Calculated properties

formula & space group & case & theory & result & observed \\
\hline
AuVS$_{2}$ & R$\bar{3}$m & 15 GPa & SG4 & electronic DOS in a window of about ±0.2 eV centered on the Fermi energy 0.359 states/eV per atom; average Fermi velocity 4.113 10⁵ m/s & - \\
AgFeIr$_{2}$ & Fm$\bar{3}$m & - & LDA & net magnetization 0.84 Bohr magnetons per atom & - \\
SrPbCo$_{4}$C$_{4}$ & I422 & - & r²SCAN & cell volume per atom 15.7 Å3/atom & - \\
Mg$_{2}$CdZnS$_{4}$ & P3m1 & 10% unlike-species pairs, P3m1 ordering & PBEsol & cell volume per atom 22.2 Å3/atom & - \\
Fe$_{3}$Ni$_{2}$ & P$\bar{3}$m1 & - & optB88-vdW+SOC & net magnetization 1.91 Bohr magnetons per atom & Fe0.6Ni0.4 (alloy, Fm-3m): saturation moment per atom 1.673 μB (5 K, SQUID magnetometry) \\
Ru$_{4}$NiAl$_{5}$ & C2/m & uniaxially strained by +1.5% along [010] & PBEsol & electronic DOS in a window of about ±0.2 eV centered on the Fermi energy 0.540 states/eV per atom; strain energy 2.666 meV per atom; axial stress under uniaxial loading (tensile positive) 4.442 GPa & - \\
Au$_{9}$AgIn$_{2}$ & P4/mmm & - & SevenNet-0 (machine-learned potential) & cell volume per atom 18.7 Å3/atom & - \\
TeAsI & P3m1 & - & HSE06+D3 & computed smallest valence-to-conduction band gap at the same k-point 1.595 eV; shear modulus (VRH average) 14.73 GPa; isotropic Young's modulus in the Voigt–Reuss–Hill (VRH) scheme 35.78 GPa; elastic stiffness constant C$_{11}$ 70.47 GPa; elastic stiffness constant C$_{12}$ 16.80 GPa; elastic stiffness constant C$_{13}$ 7.40 GPa & - \\
Mn3Pt & Pm-3n & spins up-up-down & PBEsol & spin polarisation of the electronic states near the Fermi level 19.80 %; max. atomic spin moment m$_{s}$ 2.328 μB; relative total energy (ferromagnetic start = 0) -53.53 meV per Mn atom & Mn3Pt (phase not stated): ordered moment 3 μB (for Mn, 77 K, atomically ordered) \\
Li$_{3}$AgLu$_{4}$S$_{8}$ & P$\bar{3}$m1 & - & r²SCAN & strong-absorption onset (α = 10 μm⁻¹) 2.961 eV; reflectance at 589 nm 22.33 %; n at 589 nm 2.788; extinction coefficient k at 589 nm 0.090; n at 193 nm 2.663; extinction coefficient k at 193 nm 1.386 & - \\
InGa$_{3}$PBi$_{3}$ & Pmm2 & - & r²SCAN & density 6.779 g/cc; average distance from each atom to its closest neighbor 2.608 Å; a 4.363 Å; lattice constant b 8.879 Å; lattice parameter c 6.209 Å; average distance from the Bi site to its 4 nearest neighbors 2.786 Å & - \\
HfMo2Mn & F-43m & - & AM05 & electronic DOS in a window of about ±0.2 eV centered on the Fermi energy 0.734 states/eV per atom; average Fermi velocity 4.146 10⁵ m/s & - \\